DFT results

hybrid DFT (HSE06) predicts that MgSbS2Br (C2/m) (remark: without LO-TO splitting) has a highest zone-center phonon frequency of 352 cm⁻¹.
DFT-PBEsol predicts that PbCd3S2Te2 (P3m1) (on the lattice of HgCd3S2Te2) (remark: without LO-TO splitting) has a highest zone-center phonon frequency of 274 cm⁻¹.
MACE-MPA-0 (machine-learned potential) gives MgSc2Hf (P4/mmm) (remark: without LO-TO splitting) a highest zone-center phonon frequency of 203 cm⁻¹.
WC gives ordered Ba0.5Sr0.5 (Cmmm) (remark: without LO-TO splitting) a highest zone-center phonon frequency of 101 cm⁻¹.
DFT (LDA) gives Ge2Pb5C (Pmm2) (remark: without LO-TO splitting) a highest zone-center phonon frequency of 669 cm⁻¹.
hybrid DFT (HSE06) predicts that MgWN2 (P6_3mc) (remark: without LO-TO splitting) has a highest zone-center phonon frequency of 905 cm⁻¹.
HISS predicts that CaInGe (P6_3/mmc) (remark: without LO-TO splitting) has a highest zone-center phonon frequency of 231 cm⁻¹.
hybrid DFT (HSE06) gives CrB-type WB (remark: without LO-TO splitting) a highest zone-center phonon frequency of 671 cm⁻¹.
DFT (r2SCAN) gives Hg4ZnSe2Te3 (Imm2) (+4.5% shear strain between [001] and [010]) (remark: without LO-TO splitting) a highest zone-center phonon frequency of 180 cm⁻¹.
HSE12s gives B2 FeSi (-2% biaxial strain in the (110) plane) (remark: without LO-TO splitting) a highest zone-center phonon frequency of 400 cm⁻¹. Experiment gives unstrained FeSi (cubic B20, P213) a highest zone-centre phonon of 454 cm⁻¹ (single crystal, 4 K, far-infrared reflectivity).
PET-OMat-S (machine-learned potential) gives Ni3AgN (Pm-3m) (+3% biaxial strain in the (001) plane, other dimensions held) (remark: without LO-TO splitting) a highest zone-center phonon frequency of 489 cm⁻¹.
DFT-PBEsol gives NiRhF6 (R-3) (-1.2% biaxial strain in the (0001) plane) (remark: without LO-TO splitting) a highest zone-center phonon frequency of 560 cm⁻¹.